Simulation summary

formula, space group, case, functional, remark, maximum zone-center phonon frequency (no LO-TO splitting) [cm^-1], measured
Cs2ZnGeTe4, I-42m, same cell size and shape as Cs2ZnSnTe4, PET-OMat-S (machine-learned potential), without LO-TO splitting, 217, -
zirconium nitride Zr3N2, R-3m, 4.5 GPa, r2SCAN, without LO-TO splitting, 501, -
HfCu4Pt, F-43m, -, PBEsol, without LO-TO splitting, 362, -
Ca4AsTe2Cl, I4/mmm, on the lattice of Ca4SbTe2Cl, r2SCAN, without LO-TO splitting, 213, -
TiNbVW, F-43m, +1.5% biaxial strain in the (001) plane, PET-OMAD-S (machine-learned potential), without LO-TO splitting, 259, -
intermetallic Au2AgZn, P4/mmm, 6 GPa, HISS, without LO-TO splitting, 187, -
Al4N3P, P-43m, +2.25% biaxial strain in the (001) plane, PBEsol, without LO-TO splitting, 564, -
ordered Hg0.5Zn0.5S0.25Se0.75, R3m, -, MACE-MPA-0 (machine-learned potential), without LO-TO splitting, 260, -
GaAl2As2Sb, I-4m2, 6 GPa, r2SCAN, without LO-TO splitting, 402, -
α-Li2O, -, "ε_[001] = -1%, uniaxial", PBEsol, without LO-TO splitting, 553, "unstrained Li2O (antifluorite, Fm-3m): highest zone-centre phonon 520 cm⁻¹ (powder, Raman spectroscopy)"
Pb3Si, Pmma, -, BLYP, without LO-TO splitting, 242, -
intermetallic Rh5Ni, P4/mmm, "ε_[001] = -1%, uniaxial", PBEsol, without LO-TO splitting, 264, -
TiSi3C4, P3m1, "ε_[0001] = +1.6%, uniaxial", r2SCAN, without LO-TO splitting, 851, -
intermetallic AuAgIn4, P4/mmm, -, HSE06, without LO-TO splitting, 145, -
ordered SrMo0.5W0.5O3, P-1, -, MACE-MPA-0 (machine-learned potential), without LO-TO splitting, 711, -
intermetallic Pd4AuCu, P4/mmm, -, PBEsol, without LO-TO splitting, 237, -